the (100) RbSrCl₂Br surface (space group P4/mbm) (11.4 Å thick layer) was studied in sX-LDA (remark: doubtful: it includes the strain energy of another functional's geometry), where its surface energy γ equals 0.3 J m⁻². the (010) PdAu₆In₂ surface (space group C2/m) (8.2 Å thick layer) was studied in SevenNet-l3i5 (machine-learned potential), where its surface energy γ equals 0.7 J m⁻². Within rMS-RPBEl, the (110) TiTaMnIr surface (space group F-43m) (6.5 Å thick layer) (remark: doubtful: it includes the strain energy of another functional's geometry) is found to have a surface energy γ of 2.4 J m⁻². Within TPSS, Pb substituting for In in RaIn2P2 (space group P63/mmc) (1 in 12) (remark: doubtful) is found to have a total magnetization of the cell of 0.333 Bohr magnetons and a largest on-site spin moment of 0.040 Bohr magnetons. Within r2SCAN, a neutral vacancy on the Mg sublattice in MgZn₂Se₃ (space group I-4m2) (30-atom simulation cell) is found to have a mean outward relaxation of the nearest neighbours around the defect of -0.152 Å and a maximum atomic displacement in the host lattice of 0.190 Å. A neutral vacancy on the Cu sublattice in Ti₄Rh₅Cu (space group P4/mmm) (40-atom simulation cell) was studied in optB88-vdW, where its N(E) within ~0.4 eV of E_F equals 0.913 states/eV per atom. Within r2SCAN, a F-on-O substitution (site 1 of 2) in Mn₂InTaO₆ (space group R3) (substituted fraction x = 1/24) (remark: doubtful) is found to have a total magnetization of the cell of 0.407 Bohr magnetons and a largest on-site spin moment of 4.320 Bohr magnetons. An Au-on-Ag substitution in SrAgSi (space group I-4m2) (substituted fraction x = 1/10) was studied in r2SCAN, where its N(E) within ~0.4 eV of E_F equals 0.516 states/eV per atom. Within PBEsol+DMFT, Ti₅CuSb₂ (space group C2/c) is found to have a largest paramagnetic-state d-shell local moment at long times of 0.299 Bohr magnetons and a maximum short-time (τ = 0) d-shell moment of 1.704 Bohr magnetons. Within rMS-RPBEl, a Te-on-Se substitution in a sheet of Th₂S₂SeH₂ (substituted fraction x = 1/4) is found to have an ionization potential (IP) of 7.1 eV. Ir₄Rh₆Ni₃Pt (space group P1) was studied in PET-OMat-S (machine-learned potential), where its bulk modulus B equals 260 GPa. the (110) Rh₃Cu₄ surface (space group I4/mmm) (3.8 Å thick layer) was studied in r2SCAN, where its surface energy γ equals 2.2 J m⁻². A Li-on-Zn substitution in ScZr₂Rh₄Zn (space group R-3m) (substituted fraction x = 1/4) was studied in HSE06, where its N(E) within ~0.4 eV of E_F equals 0.386 states/eV per atom. A Bi-on-Cu substitution (4-fold site) in α-copper(II) orthovanadate (space group P-1) (substituted fraction x = 1/6) was studied in r2SCAN (remark: doubtful), where its substitutional energy equals -0.4 eV. Within r2SCAN, the (110) surface of Sc2FeIn (space group P4/mmm) (4.5 Å film) is found to have a work function of 3.4 eV. Within LDA, O substituting for N (site 2 of 3) in In2Ga3N5 (space group I-4m2) (1 in 25) (remark: doubtful: it includes the strain energy of another functional's geometry) is found to have a substitutional energy of -1.5 eV. A neutral vacancy on the Sc sublattice (next to 3 In, 10 Sc and 2 Te) in Sc₁₀In₃Te₃ (space group P-62m) (32-atom host supercell, chemical potentials taken from the elemental phases) was studied in MACE-MPA-0 (machine-learned potential), where its defect formation energy equals 1.9 eV. Within r²SCAN+D3(BJ), the (110) Zr₄NbPd₃ surface (space group P4/mmm) (12.0 Å thick layer) is found to have a surface energy γ of 2.0 J m⁻². CsThS₂F (space group P2₁/m) was studied in SCAN (remark: doubtful: it includes the strain energy of another functional's geometry), where its heat of formation equals -2.6 eV atom⁻¹. the (100) Ni₂ZrGe₂ surface (space group I4/mmm) (5.7 Å thick layer) was studied in PBEsol, where its N(E) within ~0.2 eV of E_F equals 0.773 states/eV per atom. Within HSE06, the (100) surface of Zn2CdTe3 (space group Cmc21) (19.7 Å film) is found to have a surface energy γ of 0.2 J m⁻². Within r2SCAN, Al substituting for Ni in CaNi2Cu4 (space group I4/mmm) (1 in 8) is found to have a N(E) within ~0.4 eV of E_F of 0.517 states/eV per atom. Within MS-B86bl, a (010) slab of caesium selenide (Cs₂Se) (film thickness ~10 Å) is found to have an ionization potential (IP) of 2.2 eV. Within r²SCAN+D3(BJ)+SOC, ScAuZn (space group P-62m) is found to have a N(E) within ~0.4 eV of E_F of 0.585 states/eV per atom. A neutral vacancy on the Ti sublattice (site 2 of 2) in Cr₃HfTi₂N₆ (space group P3m1) (48-atom simulation cell) was studied in PBEsol+DMFT, where its largest paramagnetic-state d-shell local moment at long times equals 2.637 Bohr magnetons and its maximum short-time (τ = 0) d-shell moment equals 2.921 Bohr magnetons. nickel orthovanadate (Ni₃V₂O₈) (space group Cmce) was studied in RS-DDH, where its calculated largest energy gap near the Fermi level equals 2.875 eV, its calculated occupied-unoccupied gap equals 2.875 eV and its largest on-site spin moment equals 1.684 Bohr magnetons. Measurements on it find a band gap of 2.35 eV (Kagome staircase, commensurate antiferromagnetic state, single crystal, 1.6 K, optical absorption) and an ordered moment of 2.4 μB (single crystal, for Ni, 0.1 K, single-crystal neutron diffraction). A Zr-on-Hf substitution in Hf₂V₃Rh (space group R-3m) (substituted fraction x = 1/8) was studied in optB88-vdW (remark: doubtful: it includes the strain energy of another functional's geometry), where its substitutional energy equals 0.1 eV. the (0001) Ag₈Cu surface (space group R-3) (20.8 Å thick layer) was studied in PBEsol, where its work function equals 4.5 eV. Within PBEsol, a vanadium-on-Au substitution in L10 AuCu (space group P4/mmm) (substituted fraction x = 1/16) is found to have a N(E) within ~0.4 eV of E_F of 0.371 states/eV per atom, a spin polarisation near the Fermi level of 10.38 %, a total magnetization of the cell of 2.797 Bohr magnetons and a largest on-site spin moment of 2.017 Bohr magnetons. A neutral vacancy on the S sublattice in UPS (space group P4/nmm) (24-atom simulation cell) was studied in PBEsol, where its N(E) within ~0.4 eV of E_F equals 1.711 states/eV per atom, its spin polarisation near the Fermi level equals 58.22 %, its total magnetization of the cell equals 16.55 Bohr magnetons and its largest on-site spin moment equals 1.781 Bohr magnetons. Within HSEsol, the (100) Y₂Ge₃N₄O₃ surface (space group P-42₁m) (3.9 Å thick layer) (remark: doubtful: it includes the strain energy of another functional's geometry) is found to have a surface energy γ of 2.0 J m⁻². Pb₂CdSnTe₄ (space group P4mm) was studied in PET-OMAD-S (machine-learned potential) (remark: without LO-TO splitting), where its top zone-centre optical mode equals 114 cm⁻¹.